Within PET-OMAD-S (machine-learned potential), ZrGa8 (I4/mmm, No. 139) is found to have an elastic modulus C11 of 55.05 GPa, an elastic modulus C12 of 135.0 GPa, an elastic modulus C13 of 50.36 GPa, an elastic modulus C33 of 110.0 GPa and an elastic modulus C44 of -12.97 GPa.

Within AM05, CuAuRe2O8 (I-4, No. 82) is found to have a calculated band gap of 0.6 eV.

Within HSE06@PBE, YLuAl2O6 (P-3m1) (+3.6% uniaxial strain along [0001], other dimensions held) is found to have a calculated lowest direct band-gap energy E_dir of 5.521 eV.

PrMnCo (Ima2, No. 46) ((001) in-plane biaxial strain of -2.4%) was studied in MACE-MPA-0 (machine-learned potential) (remark: doubtful: it relaxed to a cell whose proportions differ from the given one's by over 8%), where its mean atomic volume equals 17 Å^3/atom.

Within SevenNet-l3i5 (machine-learned potential), MgZnGa4O8 (F-43m) is found to have a K_0 of 164 GPa.

A nanosheet of Bi2Te3 (ε_biax = +0.75% in plane) was studied in HSE06+D4, where its ionization potential equals 5.9 eV.

Zr2Ir (I4/mcm, No. 140) ((001) in-plane biaxial strain of +1%) was studied in TPSS, where its density of electronic states g(E) within roughly 0.2 eV on either side of the Fermi level equals 1.111 states/eV per atom.

Within GFN1-xTB (tight binding), ordered W0.5Mo0.5SSe (P3m1, No. 156) (+4.5% biaxial strain parallel to (0001), zero out-of-plane strain) is found to have a calculated band gap of 0.4 eV. When W0.5Mo0.5SSe (alloy, P63/mmc) is measured, the optical gap is 1.74 eV (nanostructure, UV-Vis absorbance).

PdTe2 (P-3m1, No. 164) (+2% biaxial strain parallel to (0001), zero out-of-plane strain) was studied in MACE-MPA-0 (machine-learned potential), where its elastic strain energy equals 7.932 meV/atom and its half-trace of the in-plane stress tensor (compression negative) equals 2.424 GPa.

cinnabar (HgS) ((10-10) in-plane biaxial strain of -0.75%) was studied in GW (G0W0 from PBE), where its calculated lowest direct band-gap energy E_dir equals 1.972 eV. Experimentally, unstrained HgS (P3121) has a band gap of 2.0 eV (red form).

Ir4CoCu4Al7 (Cmm2, No. 35) (-2.25% biaxial strain parallel to (100), zero out-of-plane strain) was studied in DFT (LDA), where its density of electronic states g(E) within roughly 0.4 eV on either side of the Fermi level equals 0.436 states/eV per atom, its spin polarization ratio near the Fermi energy equals -33.74 %, its maximum site-projected spin moment equals 1.258 μB, its elastic strain energy equals 20.33 meV/atom and its half-trace of the in-plane stress tensor (compression negative) equals -11.76 GPa.

MgNb2O6 (P21212) was studied in SevenNet-0+D3(BJ) (machine-learned potential), where its Debye temperature from elastic constants equals 482.2 K.